β-Si3N4 (space group P63/m) by PBE+D2 -> volume per atom 10.5 Å³/atom; vs expt.: volume = 10.40 Å³/atom (295 K, diffraction)
NiAs-type AlAs (space group P6$_{3}$/mmc, #194) by r2SCAN meta-GGA -> volume per atom 18.1 Å³/atom; vs expt.: AlAs (F-43m): volume = 22.67 Å³/atom (diffraction)
ScB$_{7}$N$_{8}$ (space group Cm, #8), ε_[010] = +1%, uniaxial by SevenNet-0+D3(BJ) (machine-learned potential) -> volume per atom 9.4 Å³/atom
orthorhombic tridymite (SiO$_{2}$) (space group C222$_{1}$, #20) by non-SCC DFTB (tight binding) -> volume per atom 13.9 Å³/atom; vs expt.: volume = 15.08 Å³/atom (diffraction)
Ta$_{2}$NbTi$_{2}$C$_{5}$ (space group R3m, #160), under biaxial strain of -1.5% in the (0001) plane by DFT (PBE) -> volume per atom 10.6 Å³/atom
RuPtGeSi (space group P21) by DFT (PBE) -> volume per atom 15.6 Å³/atom
AlGa$_{2}$In$_{2}$As$_{5}$ (space group Imm2, #44) by DFT (PBEsol) -> volume per atom 24.8 Å³/atom
WMo3O12 (space group Pm), +1% biaxial strain in the (001) plane by rVV10 -> volume per atom 13.0 Å³/atom
Ge3Hf2SnO9 (space group P3m1) by DFT (PBEsol) -> volume per atom 13.8 Å³/atom
InHf$_{3}$N$_{4}$ (space group Pm-3m, #221) by r2SCAN meta-GGA -> volume per atom 12.0 Å³/atom
HgCdSSe (space group P3m1, #156), under biaxial strain of +2% in the (0001) plane by MACE-MPA-0 (machine-learned potential) -> volume per atom 29.3 Å³/atom
Ga$_{2}$InPSb$_{2}$ (space group Imm2, #44), ε_[100] = +2.4%, uniaxial by SevenNet-0 (machine-learned potential) -> volume per atom 28.9 Å³/atom
B1 LiF by DFT-LDA -> volume per atom 7.7 Å³/atom; vs expt.: volume = 8.17 Å³/atom (diffraction)
wurtzite BeSe (space group P63mc) by DFT (PBEsol) -> volume per atom 16.9 Å³/atom
RuCo3Si8 (space group Cmmm) by MACE-MPA-0 (machine-learned potential) -> volume per atom 13.5 Å³/atom
tetragonal K2SnBr6 (space group P4/mnc) by PET-OMAD-S (machine-learned potential) -> volume per atom 32.1 Å³/atom